[r2SCAN] FeGe2Te3 (No. 8): average volume per atom = 26 Å³ per atom
[r2SCAN+U] Cr3F7 (P-1): maximum atomic magnetic moment μ_max = 2.95 μB, μ_0M_s = 0.00 T, E(lowest non-FM order) − E(FM) = -31 meV per magnetic atom
[r2SCAN] ordered In0.25Ga0.75N (No. 31): high-frequency dielectric constant ε∞ (r2SCAN) = 5.91
[r2SCAN+rVV10] Ba2PdO3 (No. 71): average volume per atom = 17 Å³ per atom [lab value: volume 17.39 Å³/atom (diffraction)]
[r2SCAN] HfTi2B6 (No. 191): calculated density = 6.97 g/cc, ΔE vs. competing phases = 11 meV atom⁻¹, E_coh = 6.96 eV/atom, Fermi-level density of states = 0.12 per eV per atom
[r2SCAN+U] Li2NiIO6 (No. 146): mass loss as O2 in the first decomposition step = 4.1 %
[a test of r2SCAN's magnetic order (no splitting calculated)] MnAsO4·H2O (No. 15): average altermagnetic spin splitting (HSE06) = 0.000 eV
[r2SCAN] LiAl2SbO6 (No. 148): K0 = 200 GPa
[r2SCAN+U] MoBr3 (molybdenum(III) bromide) (No. 221): calculated density = 3.89 g/cc, ΔE vs. competing phases = 359 meV atom⁻¹ [lab value: MoBr3 (phase not stated): density 4.89 g/cm³]
[r2SCAN] KNa3Co2O6 (No. 1): average volume per atom = 15 Å³ per atom
[r2SCAN] Gd3InN (No. 221): magnetization M = 4.4 μB/atom
[r2SCAN] jeppeite (potassium hexatitanate): average volume per atom = 13 Å³ per atom [lab value: volume 12.73 Å³/atom (diffraction)]